PBE+U predicts that orthorhombic CsCoO2 [P2_12_12_1, #19] has a maximum atomic magnetic moment μ_max of 2.55 Bohr magnetons, a saturation magnetic polarisation Js of 0.00 T and an energy gain of the FM state over the most stable alternative spin configuration of -311 meV per magnetic atom. In the lab, CsCoO2 (Cmce) shows an ordered moment of 2.628 μB (for Co, 300 K, neutron powder diffraction). DFT (r2SCAN) predicts that orthorhombic BaGeO2(OH)2 [Fdd2, #43] has a mass per unit volume of 4.41 g/cm^3, a signed distance to the hull of all other phases (positive above) of -19 meV atom⁻¹ and a crystal binding energy relative to isolated atoms of 4.71 eV/atom. DFT (r2SCAN) predicts that CrFe2SnGe2 [Amm2] has a mass per unit volume of 7.31 g/cm^3, a signed distance to the hull of all other phases (positive above) of 104 meV atom⁻¹, a crystal binding energy relative to isolated atoms of 3.91 eV/atom and an electronic DOS g(EF) of 0.39 per eV per atom. optB86b-vdW predicts that rhombohedral Li2PtI6 [R-3, #148] has a mean atomic volume of 31 Å³ per atom. r2SCAN+rVV10 gives trigonal cuprous sulfide (Cu2S) [P-3m1, #164] a formation energy per atom of 0.1 eV/atom. Measurements on Cu2S (P21/c) find a formation enthalpy of -19 kcal/mol (crystalline, from alpha sulfur). r2SCAN+rVV10 predicts that tetragonal silicon diphosphide (SiP2) [I-42m, #121] has a magnetic moment of 0.0 μ_B/atom. DFT (r2SCAN) gives hexagonal MgReC2 [P6_3/mmc, #194] a mass per unit volume of 9.33 g/cm^3, a signed distance to the hull of all other phases (positive above) of 326 meV atom⁻¹, a crystal binding energy relative to isolated atoms of 5.83 eV/atom and an electronic DOS g(EF) of 0.51 per eV per atom. hybrid DFT (HSE06) predicts that cubic Hg3Te2I2 [I2_13, #199] has a computed min. direct gap of 2.55 eV. Experiment gives Hg3Te2I2 (monoclinic, C2/c) a band gap of 2.1 eV. DFT (r2SCAN) gives monoclinic Ba2PuNbO6 [C2/m, #12] an energy liberated on incorporation of CO2 of 3.22 eV per molecule and a first-step CO2 uptake by mass of 3.1 %. DD-r2SCANH with spin-orbit coupling gives orthorhombic CsAuS [Cmcm, #63] a DD-r2SCANH minimum direct gap minus fundamental gap of 0.21 eV. hybrid DFT (HSE06) gives LiBC3 [Cm] a computed band gap of 0.0 eV. the RPA on formation and cohesion (on r2SCAN's orbitals) predicts that monoclinic lithium metaborate (LiBO2) [P2_1/c, #14] has a ΔEf^RPA of -2.59 eV/atom and an E_coh (RPA) of 5.57 eV/atom. As measured, LiBO2 (P21/c) has a formation enthalpy of -2.674 eV/atom (298 K). DFT (PBE) gives monoclinic Mn4B3C [Pm, #6] a maximum atomic magnetic moment μ_max of 1.84 Bohr magnetons, a saturation magnetic polarisation Js of 1.31 T, an abs((N_↑ − N_↓)/(N_↑ + N_↓)) at EF of 46 % and an energy gain of the FM state over the most stable alternative spin configuration of 60 meV per magnetic atom. hybrid DFT (HSE06) gives hexagonal KSc2InSe4 [P-6m2, #187] a computed band gap of 1.5 eV. DFT (r2SCAN) predicts that tetragonal W2NiC2 [I4/mmm, #139] has a mass per unit volume of 13.77 g/cm^3, a signed distance to the hull of all other phases (positive above) of 298 meV atom⁻¹, a crystal binding energy relative to isolated atoms of 7.01 eV/atom and an electronic DOS g(EF) of 0.52 per eV per atom. hybrid DFT (HSE06) gives rhombohedral Ba6V2W2O17 [R-3m, #166] a computed band gap of 4.2 eV. DFT (r2SCAN) gives monoclinic cadmium tetraphosphide (CdP4) [P2_1/c, #14] a bulk modulus K of 64 GPa. a learned potential, harmonic, on a structure that the potential relaxed and DFT didn't gives tetragonal CsSnF5 [P4/mmm, #123] a lowest Γ-point optical phonon frequency from a machine-learned potential (negative if imaginary) of -16 cm^-1, a highest Γ-point phonon frequency without LO-TO splitting (machine-learning potential) of 619 cm^-1, a MLIP-predicted frequency of the softest cell-doubling mode (negative for an unstable mode) of -30 cm^-1, a MLIP minimum phonon frequency ω_min (negative if imaginary, otherwise 0) of -30 cm^-1 and an upper limit of the phonon spectrum predicted by an ML potential of 664 cm^-1. DFT (r2SCAN) predicts that trigonal Yb3AgIn2 [P-3m1, #164] has a formation energy per atom of -0.5 eV/atom. DFT (r2SCAN) predicts that rhombohedral NiCu2Al5 [R3m, #160] has a mean atomic volume of 15 Å³ per atom. r2SCAN+rVV10 gives tetragonal LaBN2 [I4/mcm, #140] a formation energy per atom of -1.4 eV/atom. the RPA on the volume (on PBEsol's orbitals) predicts that tetragonal tribasic sodium phosphate (Na3PO4) [I-42d, #122] has a RPA equilibrium volume of 11.84 Å³ per atom. hybrid DFT (HSE06) predicts that orthorhombic Na2CaS2 [Pbcn, #60] has a computed band gap of 3.8 eV. DFT (r2SCAN) predicts that UNiGa5 [P4/mmm] has a shear modulus μ of 65 GPa and an elastic modulus of 161 GPa. DFT (r2SCAN) gives rhombohedral K2WTcO6 [R-3m, #166] a maximum atomic magnetic moment μ_max of 1.24 Bohr magnetons, a saturation magnetic polarisation Js of 0.00 T and an energy gain of the FM state over the most stable alternative spin configuration of -376 meV per magnetic atom. DFT (r2SCAN) gives tetragonal Ba3FeIrO7 [I4mm, #107] a mean atomic volume of 14 Å³ per atom. r2SCAN+rVV10 gives orthorhombic vanadium(III) oxyhydroxide (VO(OH)) [Pca2_1, #29] a shear modulus μ of 95 GPa and an elastic modulus of 240 GPa. r2SCAN+U gives tetragonal lithium manganate (LiMn2O4) [I4_1/amd, #141] a mass per unit volume of 4.28 g/cm^3, a signed distance to the hull of all other phases (positive above) of 34 meV atom⁻¹ and an electronic DOS g(EF) of 0.40 per eV per atom. In experiments on LiMn2O4 (spinel, Fd-3m), the density is 4.2 g/cm³ (theoretical (X-ray) density). band alignment (HSE06, as a correction to r2SCAN) gives the (0001) face of ilmenite-type calcium metaplumbate [R-3, #148] (against: water) a CBM energy above the H⁺/H₂ level at pH 7 (HSE06) of 1.64 eV, an E(O₂/H₂O) − EV (HSE06, pH 7) of 0.07 eV and a HSE06 minimum band-edge margin for overall water splitting at neutral pH of 0.07 eV. DFT (r2SCAN) gives SrAlTaO5 [C2/c] a mean atomic volume of 13 Å³ per atom. DFT (r2SCAN) gives HoAu3 [I4/mmm] (no spin) a shear modulus μ of 24.7 GPa and an elastic modulus of 69.1 GPa. r2SCAN+rVV10 gives monoclinic MgH2F4 [C2/m, #12] a formation energy per atom of -2.6 eV/atom.